rocksalt LaS, under 1.5 GPa / PBEsol / unit-cell parameter a 5.773 Å / crystal density 5.904 g/cc / mean nearest-neighbour distance 2.886 Å / shortest bond length from La to its first coordination sphere 2.886 Å / maximum distance from La to its first-shell neighbors 2.886 Å / volume change -1.599 % [observed: LaS (Fm-3m) at ambient pressure: a = 5.854 Å, density = 5660 kg/m³]
zincblende ZnTe / PBE / unit-cell parameter a 6.183 Å / crystal density 5.423 g/cc / mean nearest-neighbour distance 2.677 Å [observed: a = 6.1 Å (cubic), density = 5.72 g/cm³]
rhombohedral La$_{3}$Ir$_{2}$ (R$\bar{3}$, rhombohedral) / r²SCAN / unit-cell parameter a 8.908 Å / lattice parameter c 17.53 Å / crystal density 9.937 g/cc / mean nearest-neighbour distance 2.938 Å
Li2SbNbO6 (R-3) / PBEsol / unit-cell parameter a 5.148 Å / lattice parameter c 13.73 Å / crystal density 5.130 g/cc / mean nearest-neighbour distance 1.969 Å / shortest bond length from Nb to its first coordination sphere 1.978 Å / maximum distance from Nb to its first-shell neighbors 1.978 Å
R-Nb$_{2}$O$_{5}$, (001) in-plane biaxial strain of +2% / PBE (remark: doubtful: the pseudopotential, basis or grid may have caused an error) / unit-cell parameter a 13.16 Å / length of lattice vector b 3.911 Å / lattice parameter c 3.989 Å / crystal density 4.299 g/cc / mean nearest-neighbour distance 1.867 Å / shortest bond length from Nb to its first coordination sphere 1.767 Å [observed: unstrained Nb2O5 (phase not stated): density = 4.46 g/cm³]
monoclinic Si$_{2}$GeN$_{4}$ (P2$_{1}$/m, monoclinic), -1% [100] uniaxial strain / LDA / unit-cell parameter a 7.624 Å / length of lattice vector b 2.954 Å / lattice parameter c 7.738 Å / crystal density 4.038 g/cc / mean nearest-neighbour distance 1.738 Å / shortest bond length from Ge to its first coordination sphere 1.808 Å
Ga2AlP3 (Imm2) / PBEsol / unit-cell parameter a 3.853 Å / length of lattice vector b 11.56 Å / lattice parameter c 5.447 Å / crystal density 3.550 g/cc / mean nearest-neighbour distance 2.357 Å
trigonal HfZr$_{2}$N$_{3}$ (P$\bar{3}$m1, trigonal), (0001) in-plane biaxial strain of +1% / PBE / unit-cell parameter a 3.266 Å / lattice parameter c 15.75 Å / crystal density 9.201 g/cc / mean nearest-neighbour distance 2.282 Å / shortest bond length from Hf to its first coordination sphere 2.259 Å / maximum distance from Hf to its first-shell neighbors 2.269 Å